Simulation summary

According to PBE+U, VSbO2F2 in C2/c has a magnetization M of 0.0 μB/atom. According to PBEsol, Li2NbSe2 in P-4m2 (remark: without LO-TO splitting) has a top zone-centre optical mode of 415 cm^-1. According to MACE-MPA-0 (machine-learned potential), MnP-type FeAs in Pnma (-0.8% biaxial strain in the (001) plane) has an E_strained − E_unstrained of 1.394 meV/atom and a half-trace of the in-plane stress tensor (compression negative) of -2.185 GPa. At the PET-MAD-S 1.6 (machine-learned potential) level, PtSi in Fm-3m (at 12 GPa) shows a relative enthalpy ΔH vs. the Pnma polymorph of 424.6 meV/atom. At the PBEsol level, PdNi3SiGe3 in Pm shows a density of electronic states g(E) within roughly 0.2 eV on either side of the Fermi level of 0.284 states/eV per atom. According to PBEsol, ordered Ta0.5Nb0.5B in Amm2 (+2% uniaxial strain along [100]) has a mean atomic volume of 11 A^3/atom. At the PET-OMat-S (machine-learned potential) level, PtAg in Pm-3m shows a heat of formation of 0.2 eV atom⁻¹. According to LDA, CoNi2Si6 in Immm has a density of electronic states g(E) within roughly 0.2 eV on either side of the Fermi level of 0.138 states/eV per atom. At the r2SCAN level, Fe3O4 in F-43m shows a density of electronic states g(E) within roughly 0.4 eV on either side of the Fermi level of 0.418 states/eV per atom, a spin polarisation near the Fermi level of -95.03 % and a maximum atom-resolved spin moment of 3.995 μB. Experimentally, Fe3O4 (Fd-3m) has an ordered moment of 3.6 μB (single crystal, for Fe, 298 K, B (octahedral) site, possibly 1.2% Ti, room temperature uncertain). At the PET-MAD-S 1.6 (machine-learned potential) level, B3 ZnO shows a mean atomic volume of 12 A^3/atom. Experimentally, ZnO (P63mc) has a volume of 11.90 Å³/atom (298 K, diffraction). According to BLYP, an atomically thin sheet of TiZrSe2Te2 (on the lattice of HfZrSe2Te2) (remark: doubtful) has a density of electronic states g(E) within roughly 0.2 eV on either side of the Fermi level of 0.176 states/eV per atom. At the PBE level, Ti2NbN3 in P-3m1 (remark: doubtful: it includes the strain energy of another functional's geometry) shows a heat of formation of -1.5 eV atom⁻¹.